Calculated properties

When In4Al2N3P3 (C222) is calculated with r2SCAN, the volume is 18 Å³ per atom. We ran HSE06 on AuGaHg2S4 (I-42m) and found that its volume is 24 Å³ per atom. We ran mBEEF on V3Re (P4/mmm) and found that its volume is 13 Å³ per atom. As measured, S (Fddd) has a volume of 26.15 Å³/atom (293 K, diffraction). We ran rVV10 on S (C2/m) and found that its volume is 24 Å³ per atom.